| Compound | Symmetry | Functional | Remark | Enthalpy of formation [eV atom⁻¹] | experiment |
|---|---|---|---|---|---|
| cadmium antimonide (CdSb) | Pbca | r²SCANh | - | -0.13 | formation enthalpy = -0.0746 eV/atom (298 K) |
| orthorhombic LuFeO3 | Pnma | PBE | - | -2.36 | - |
| lithium nitride (Li₃N) | P6/mmm | vdW-DF3-opt2 | - | -0.49 | formation enthalpy = -164 kJ/mol |
| GdPd | Cmcm | r2SCAN | - | -0.85 | formation enthalpy = -165 kJ/mol (by direct synthesis calorimetry) |
| CeNi₂Al₃ | P6/mmm | revPBE+D3 | - | -0.57 | - |
| L12 CrPt₃ | - | rVV10 | - | -0.20 | - |
| PtHg₂ | P4/mmm | r²SCAN+D3 | - | -0.09 | formation enthalpy = -44.4 kJ/mol (quoted) |
| weissbergite (thallium antimony sulfide) | P-1 | r2SCAN | - | -0.43 | - |
| half-Heusler HfPdSn | - | r²SCAN+rVV10, corrected for spin-orbit coupling | - | -0.78 | - |
| perovskite potassium magnesium fluoride | - | LDA | - | -3.54 | - |
| iron trigallide (FeGa₃) | P4₂/mnm | HSE06+D3 | - | 0.00 | formation enthalpy = -99.2 kJ/mol (powder, 298 K, direct synthesis calorimetry) |
| iseite (Mn₂Mo₃O₈) | - | PBE | - | -1.79 | - |
| RbCuZrSe₃ | Cmcm | revPBE+D3 | - | -1.10 | - |
| NaAsS₂ | P2₁/c | r²SCAN-L | - | -0.71 | - |
| B19 MoPt | - | revPBE+D3 | - | -0.35 | - |
| platinum diarsenide (PtAs₂) | Pa-3 | revTPSS | - | -0.48 | formation enthalpy = -176 kJ/mol (give or take 0.051, at 298 K, from decomposition pressures by torsion effusion) |
| cesium silver bismuth bromide double perovskite | - | vdW-DF-cx | - | -1.15 | - |
| Ca₅(BO₃)₃F | Cm | r2SCAN | - | -3.24 | - |
| Ag2CrO4 | Pnma | revPBE+D3 | D3 may have made this false | -0.99 | formation enthalpy = -731.74 kJ/mol, or -1.0834 eV/atom (298 K) |
| (NH4)6Sb4(SO4)3F12 | P3 | BLYP | it relaxed far from the starting structure | -1.16 | - |
| rock-salt lithium hydride | - | vdW-DF-cx | - | -0.45 | formation enthalpy = -90.54 kJ/mol (298.15 K) |
| K₄Nb₂S₁₁ | Pca2₁ | PBE | - | -0.93 | - |
| SrCd₂Sb₂ | P-3m1 | HSE06 | - | -0.62 | - |
| KSi₂P₃ | C2/c | PBE0 | - | -0.41 | - |
| HfAu2 | I4/mmm | r²SCAN+D3 | - | -0.60 | - |
| Mg₁₀Si₃O₁₄(OH)₄ | Pnn2 | vdW-DF2 | - | -2.72 | Mg10Si3O14(OH)4 (superhydrous B, Pnnm): formation enthalpy = -9328 kJ/mol (298 K, drop-solution calorimetry) |
| rock-salt hafnium carbide | - | r2SCAN | - | -1.10 | formation enthalpy = -52.3 kcal/mol (298 K) |
| distorted inverse spinel lithium copper vanadate | - | r²SCAN+D4 | - | -2.06 | - |
| Cs₂W₃O₉(TeO₃) | P6₃ | RPBE | it relaxed far from the starting structure | -1.90 | - |
| Y2Mo4O15 | P21/c | rVV10 | - | -2.60 | - |
| Os2Si3 | Pbcn | r2SCAN | - | -0.45 | formation enthalpy = -49.5 kcal/mol, or -0.429 eV/atom (298 K) |
| pyrite-type rhodium diselenide | - | PBE+D3 | - | -0.45 | - |